Calculated properties

[SevenNet-l3i5 (machine-learned potential)] RbBiF4 (R-3m): atomic volume = 18.9 Å³ per atom
[DFT (LDA)] MnFe2Pd3 (P4/mmm): atomic volume = 13.1 Å³ per atom
[DFT (PBEsol)] cubic PrO2: atomic volume = 12.8 Å³ per atom; vs experiment: volume = 13.08 Å³/atom (diffraction)
[DFT (PBE)] ordered Ge0.5Sn0.5O2 (Cmmm): atomic volume = 11.1 Å³ per atom